Computed values

Formula & Symmetry & Case & observed & Theory & Remark & Result \\
\hline
C$_2$CeNi & Amm2, No. 38 & - & - & AM05, Reuss's bound, as under hydrostatic pressure & - & bulk modulus 162 GPa \\
Ni$_{31}$Si$_{12}$ & P321, No. 150 & - & formation enthalpy -1850 kJ/mol & PBE+D3 & - & formation energy -0.56 eV per atom \\
B2 thallium monobromide & - & - & longitudinal speed of sound 2.139 km/s (CsCl type, single crystal, 300 K, Hill average of single-crystal constants, ultrasonic pulse), transverse speed of sound 1.096 km/s (CsCl type, single crystal, 298 K, Hill average of single-crystal constants, ultrasonic pulse), Debye temperature 116 K (cubic, single crystal) & vdW-DF-cx & - & longitudinal speed of sound 2.34 km/s; transverse speed of sound 1.24 km/s; Debye temperature 133 K \\
tetragonal cerium dicarbide & I4/mmm, No. 139 & - & volume 16.21 Å³/atom (diffraction) & revPBE+D3 & - & volume 14.4 Å³ per atom \\
holmium vanadate & I4$_1$/amd, No. 141 & - & - & PBE & - & formation energy -3.05 eV per atom \\
boron subphosphide & R$\bar{3}$m, No. 166 & - & a = 5.984, c = 11.85 Å (rhombohedral) & r2SCAN & - & lattice constant a 5.977 Å \\
Aurivillius-phase strontium bismuth niobium oxide & Cmc2$_1$, No. 36 & - & - & PBEsol & - & formation energy -2.36 eV per atom \\
CsCl-type LuPd & - & - & - & revPBE+D3 & - & formation energy -0.88 eV per atom \\
BaTm2CuO5 & Pnma & - & - & r2SCANh & 4f moments left out & spin moment of Cu 0.68 μB \\
B2 HfRh & - & on the r2SCAN structure & - & RPA & - & cohesive energy 6.84 eV per atom \\
Ruddlesden-Popper distrontium titanate & I4/mmm, No. 139 & on the r2SCAN structure & band gap 3.5 eV (powder, UV-Vis against BaSO4) & r2SCANh & - & computed band gap 3.26 eV \\
LiSrAlF6 & P-31c & - & optical gap 10.4 eV (optical absorption edge) & HSE06 & - & computed band gap 9.68 eV \\
manganomanganic oxide & I4$_1$/amd, No. 141 & - & saturation moment per atom 0.264 μB (body-centred tetragonal, 0 K) & PBEsol & in its own antiferromagnetic order & magnetic moment 0.00 μB per atom \\
wurtzstannite copper cadmium germanium sulfide & - & - & - & BEEF-vdW & - & formation energy -0.42 eV per atom \\
BaHgSe$_2$ & Pmc2$_1$, No. 26 & - & volume 30.76 Å³/atom (153 K, diffraction) & AM05 & - & volume 30.9 Å³ per atom \\
potassium iodide & Fm$\bar{3}$m, No. 225 & - & static permittivity 4.94 (at 1 MHz) & B3LYP & - & static dielectric constant 5.9 \\